Computed values

PET-MAD-S 1.6 (machine-learned potential) run on HfV4C3 (space group P63/mmc), at 5 GPa finished: volume = 10.9 Å³/atom
PBE run on KYHf₂O₆ (space group Amm2), external pressure of 15 GPa finished: hole mass (harmonic mean over directions) = 1.391 m_e
PBE run on Li₂MnV₃O₈ (space group R3m) (remark: doubtful: the gap is so narrow that the bands may be inverted) finished: hole mass (harmonic mean over directions) = 2.465 m_e
PBEsol run on W2CoAl5 (space group P4/mmm) finished: density of states within about 0.2 eV of the Fermi level = 0.427 states/eV per atom, spin polarisation near the Fermi level = -54.94 %, largest spin moment on one atom = 1.255 μB
PBEsol run on LuNbN₂Br₂, 2D sheet finished: mean distance to the nearest neighbour = 2.281 Å, height between the outermost atoms = 5.893 Å, lattice constant a = 3.546 Å, lattice constant b = 4.025 Å, mean distance from the Lu site to its 4 nearest neighbours = 2.221 Å
PBEsol run on MnCo₇ (space group P4/mmm), ε_biax = +2.4% in the (001) plane, all other strains zero finished: density of states within about 0.2 eV of the Fermi level = 1.541 states/eV per atom, spin polarisation near the Fermi level = -23.93 %, mean in-plane stress, positive in tension = 8.189 GPa
PBE run on hcp zirconium finished: volume = 23.4 Å³/atom; vs experiment: volume 23.28 Å³/atom (diffraction)
HSE06@PBE run on AgAlSeTe (space group Cc), biaxially strained by -1.2% in the (001) plane finished: theoretical smallest direct gap = 1.938 eV
PBEsol run on Mg₂ZnO₃ (space group P3̄m1), uniaxially strained by -3% along [0001], zero transverse strain finished: theoretical smallest direct gap = 3.398 eV
PBE+D3 run on potassium antimonide (K₃Sb) (space group Fm3̄m), external pressure of 2 GPa finished: theoretical smallest direct gap = 1.304 eV; vs experiment: K3Sb (hexagonal, P63/mmc): band gap 1.1 eV (n-type photocathode)
HSE06@PBE run on InAl2Sb3 (space group Cm) finished: theoretical band gap = 1.26 eV
PBE run on LaYO3 (space group P3m1), +1.2% uniaxial strain along [1-100] finished: lattice constant a = 3.837 Å, lattice constant c = 6.046 Å, density = 6.010 g/cm³, mean distance to the nearest neighbour = 2.330 Å, shortest distance from La to its first shell of neighbours = 2.348 Å, longest distance from La to its first shell of neighbours = 2.637 Å